Computed values

Measurements on SrCO3 (Pnma) find a volume of 12.76 Å³/atom (diffraction). Within DFT (PBEsol), strontium carbonate (SrCO3) (R32, #155) is found to have a mean atomic volume of 14.3 Å^3/atom. CsHgBiF6 (P312, #149) was studied in HISS, where its lowest q = 0 optical phonon frequency ν_opt (minus sign if imaginary) equals -35.70 1/cm.